- NiO (space group P63/mmc), transition: Néel: r2SCAN+U fit to orders Néel temperature in the mean-field approximation from a fit to the energies of magnetic configurations 362 K, Weiss constant from a fit to ordered spin states -319 K, magnon band width W_mag (fit to spin configurations) 101 meV, spin-wave velocity vsw from exchange constants fitted to different magnetic orders 30.5 km/s; vs measured: NiO (Fm-3m): Curie-Weiss temperature -1310 K, highest magnon energy 117 meV (roughly, at 78 K, by inelastic neutron scattering, on a crystal with four domains)